Calculated properties

Q: What does rev-vdW-DF2 give for WO<sub>2</sub>F<sub>2</sub> (Pmc2<sub>1</sub>) ((100) plane strained biaxially by -1%)?
A: The volume is 19.2 Å³/atom.

Q: What does LAK give for cubic SrTiO3 (Pm-3m) (-4.5% biaxial strain in the (001) plane)?
A: The volume is 11.5 Å³/atom.
When unstrained SrTiO3 (Pm-3m) is measured, the volume is 11.85 Å³/atom (diffraction).